Hf4PdHg in P4/mmm, tetragonal; r²SCAN (remark: without LO-TO splitting); top zone-centre optical mode: 165 cm-1
CdLaPt2Al2 in P-3m1, trigonal; GGA-PBEsol (remark: without LO-TO splitting); top zone-centre optical mode: 304 cm-1
Sc2GeSb in R-3m, rhombohedral, fixed Sc2SnSb cell; r²SCAN (remark: without LO-TO splitting); top zone-centre optical mode: 210 cm-1
L12 PtPd3 in Pm-3m, cubic, (001) in-plane biaxial strain of -3%, no out-of-plane cell relaxation; optB86b-vdW (remark: without LO-TO splitting); top zone-centre optical mode: 253 cm-1
rhombohedral graphite (carbon), P = 1.5 GPa; rev-vdW-DF2 (remark: doubtful: the k-mesh, or the interpolation on it, may be too coarse; without LO-TO splitting); top zone-centre optical mode: 1564 cm-1; vs experiment: C (diamond, Fd-3m) at ambient pressure: highest zone-centre phonon = 1332 cm⁻¹ (single crystal, T2g, Raman)
barium orthosilicate (Ba2SiO4) in Fddd, orthorhombic; r²SCAN (remark: without LO-TO splitting); top zone-centre optical mode: 875 cm-1; vs experiment: Ba2SiO4 (Pnma): highest zone-centre phonon = 910 cm⁻¹ (powder, Raman)
γ'-molybdenum monocarbide in P6_3/mmc, hexagonal, P = 4 GPa; r²SCAN (remark: without LO-TO splitting); top zone-centre optical mode: 711 cm-1
manganese aluminum (MnAl) in P4/mmm, tetragonal, P = 10 GPa; MACE-MPA-0 (machine-learned potential) (remark: without LO-TO splitting); top zone-centre optical mode: 312 cm-1
gadolinium vanadate (GdVO4) in P2/c, monoclinic, fixed GdTaO4 cell; r²SCAN (remark: without LO-TO splitting); top zone-centre optical mode: 824 cm-1; vs experiment: unstrained GdVO4 (I41/a): highest zone-centre phonon = 830 cm⁻¹ (Raman)
LaPdCuZn in R3m; HISS (remark: without LO-TO splitting); top zone-centre optical mode: 187 cm-1
MgCd3Zn3Se7 in R3m, rhombohedral; GGA-PBEsol (remark: without LO-TO splitting); top zone-centre optical mode: 314 cm-1
Y2ScRh3Ni3In3 in Imm2, orthorhombic, +1% equibiaxial strain in (010); PET-OMAD-S (machine-learned potential) (remark: without LO-TO splitting); top zone-centre optical mode: 232 cm-1
NaCuGaBO4 in I-4, tetragonal, fixed CuAgGaBO4 cell; r²SCAN (remark: without LO-TO splitting); top zone-centre optical mode: 840 cm-1
rock-salt indium phosphide in Fm-3m, cubic, -1% equibiaxial strain in (110); vdW-DF-C09 (remark: without LO-TO splitting); top zone-centre optical mode: 194 cm-1; vs experiment: unstrained InP (zinc blende, F-43m): highest zone-centre phonon = 305 cm⁻¹ (single crystal, 300 K, Raman scattering)
Mo2Ag2Cu in I4mm, tetragonal, uniaxial [001] strain of +2.4%, laterally clamped; r²SCAN (remark: without LO-TO splitting); top zone-centre optical mode: 205 cm-1
Cs2SCl6 in Fm-3m; GGA-PBEsol (remark: without LO-TO splitting); top zone-centre optical mode: 345 cm-1